First-principles data

Calculations on Ga$_3$AlN$_2$P$_2$ [No. 8] with DFT-LDA (remark: doubtful: the gap is so narrow that the bands may be inverted) yield a hole effective mass m$_h$* harmonically averaged over directions of 0.451 m0. With PET-OMat-S (machine-learned potential), we obtain for Sn substituting for Bi in Cu2Bi2Al2S3Cl8 [P63/m] (1 in 4) (remark: doubtful: it includes the strain energy of another functional's geometry) a substitution energy of 0.04 eV. Calculations on α-quartz silicon dioxide(0001) [No. 154] (d$_{slab}$ = 7.3 Å) with TPSS yield a theoretical band-gap energy of 3.97 eV. As measured, bulk SiO2 (α-quartz, P3121) has a band gap of 8.9 eV. Calculations on GeSiO$_4$(100) [No. 65] (d$_{slab}$ = 12.1 Å) with PBE+D3(BJ) yield a theoretical direct band gap of 2.631 eV. Calculations on a free-standing 2D crystal of Bi$_4$S$_3$Se$_3$ [No. 6] (1 ML) with DFT-LDA yield an ionization potential (IP) of 5.62 eV. With DFT (PBEsol), we obtain for Cu$_2$HfP$_2$ (copper hafnium phosphide) [No. 164] an atomic volume of 15.0 Å^3/atom. With DFT (PBE), we obtain for a (110) slab of InP (indium(III) phosphide) (d$_{slab}$ = 10.4 Å) a surface energy σ of 0.59 J m⁻². When it is measured, the surface energy is 0.86 J/m² ((110) face, fracture surface energy). With DFT (r2SCAN), we obtain for a free-standing 2D crystal of Pt$_2$Se$_3$Te [No. 156] (1 ML) (remark: doubtful) an ionization potential (IP) of 5.22 eV. With DFT (PBEsol), we obtain for ZrTi3S4O4 [Cm] (remark: doubtful: the cell and its end members may not have kept one structure) an energy relative to the composition-weighted average of ZrTi$_3$O$_8$ and ZrTi$_3$S$_8$ in their Cm forms of 77.24 meV per atom. With DFT (PBEsol), we obtain for InGaNSb [P3m1] an average DOS within approximately ±0.4 eV of the Fermi level of 0.217 states/eV per atom. Calculations on La$_4$N$_2$Se$_3$(100) [No. 58] (d$_{slab}$ = 10.8 Å) with DFT (PBE) yield an ionization potential (IP) of 4.31 eV. Calculations on a free-standing 2D crystal of InGa$_3$Se$_4$ (indium gallium selenide) [No. 8] (1 ML) with PBE+D3 (remark: doubtful) yield an ionization potential (IP) of 5.92 eV. Calculations on intermetallic La$_2$Co$_3$(110) [No. 64] (d$_{slab}$ = 6.4 Å) with DFT (PBEsol) yield a theoretical band-gap energy of 0.00 eV. Calculations on eta-AuSn$_4$(001) [No. 68] (d$_{slab}$ = 9.8 Å) with DFT (r2SCAN) (remark: doubtful: it includes the strain energy of another functional's geometry) yield a surface energy σ of 0.46 J m⁻². With DFT (PBE), we obtain for a (10$\bar{1}$0) thin film of intermetallic AuCuSn$_2$ (thickness ~8 Å, Sb replacing the outermost Sn atoms) an electron work function of 4.87 eV. With DFT-LDA, we obtain for Au3In [Pmmn] an average DOS within approximately ±0.2 eV of the Fermi level of 0.307 states/eV per atom. Calculations on Si incorporated on the Sc sublattice in a sheet of ScTeCl (biaxial strain ε$_∥$ = +1%, Si doping level 14.3%) with DFT (PBE) (remark: doubtful) yield an ionization potential (IP) of 4.89 eV. With PET-OMat-S+D3(BJ) (machine-learned potential), we obtain for a free-standing 2D crystal of Ga$_2$TeSe [No. 160] (1 ML) an energy of cleavage of 0.30 J m⁻². Calculations on AlInGa2As4 [Pm] with MS2 (remark: doubtful: it includes the strain energy of another functional's geometry) yield an energy relative to the composition-weighted average of InGaAs$_2$ and AlGaAs$_2$ in their R3m forms of 4.387 meV per atom. Calculations on a free-standing 2D crystal of Mg$_2$Fe$_2$Cl$_2$I$_5$Br with LAK (remark: doubtful: it includes the strain energy of another functional's geometry) yield a formation energy from the elements of -1.13 eV per atom. Calculations on intermetallic AgAu [No. 123] with EAM (force field) yield an atomic volume of 16.8 Å^3/atom. With DFT (PBE), we obtain for intermetallic TaAl(10$\bar{1}$0) [No. 166] (d$_{slab}$ = 6.8 Å) an average nearest-neighbor distance ⟨d$_{NN}$⟩ of 2.775 Å, a film thickness measured between the outermost atomic centers of 4.914 Å and a minimum distance between any two atoms of 2.765 Å. With DFT (PBEsol), we obtain for H substituting for O (site 3 of 3) in Na14Mn2O9 [P-3] (1 in 9) (remark: doubtful: the moment doesn't fit the electron count, so bands are partly filled on this k-mesh) a total magnetization of the cell of 9.886 μB and a max. atomic spin moment m$_s$ of 4.103 μB. Calculations on a (010) slab of CoCuSi$_2$ (cobalt copper silicide) [No. 26] (d$_{slab}$ = 16.9 Å) with DFT (PBE) yield an electron work function of 3.98 eV. Calculations on CdAg5In2 [I4/mmm] with DFT (PBEsol) yield an average DOS within approximately ±0.4 eV of the Fermi level of 0.288 states/eV per atom. With DFT (r2SCAN), we obtain for rutile hafnium dioxide a theoretical band-gap energy of 4.53 eV. Experiment gives HfO2 (phase not stated) a band gap of 5.8 eV. Calculations on MgSnZn$_6$O$_8$ (magnesium tin zinc oxide) [No. 8] with LAK yield a theoretical band-gap energy of 0.76 eV. With LAK, we obtain for Hf2TiZr3N4 [Cm] (remark: doubtful: it includes the strain energy of another functional's geometry) an energy relative to the composition-weighted average of Hf$_3$Zr$_3$N$_4$ and Ti$_3$Zr$_3$N$_4$ in their Cm forms of -7.232 meV per atom. With DFT (PBEsol), we obtain for intermetallic CaIn(100) [No. 139] (d$_{slab}$ = 10.9 Å) a surface energy σ of 0.93 J m⁻². With HSE06@PBE, we obtain for Te incorporated on the S sublattice (next to 3 Ga) in InGa$_3$Se$_2$S$_2$ [No. 156] (1 in every 8 substituted) a theoretical widest gap in the density of states around E$_F$ of 1.623 eV and a theoretical highest occupied to lowest unoccupied eigenvalue gap of 1.623 eV. Calculations on ZnAg$_5$Sb$_2$ (zinc silver antimonide) [No. 5] (widely separated impurity pair) with DFT (PBEsol) yield a shortest Zn–Zn distance of 4.167 Å. With SevenNet-l3i5 (machine-learned potential), we obtain for beta-gallia an atomic volume of 11.0 Å^3/atom. Experiment gives it a volume of 10.44 Å³/atom (273 K, diffraction).